Zr2Ni2Sn (P42/mnm): calculated and measured properties

### Lattice constant a
| source | value | notes |
|---|---|---|
| r2SCAN | 7.065 Å | calculated |
| measured | 7.032 Å | single crystal, single-crystal X-ray diffraction |

### Lattice constant c
| source | value | notes |
|---|---|---|
| r2SCAN | 6.825 Å | calculated |
| measured | 6.801 Å | single crystal, single-crystal X-ray diffraction |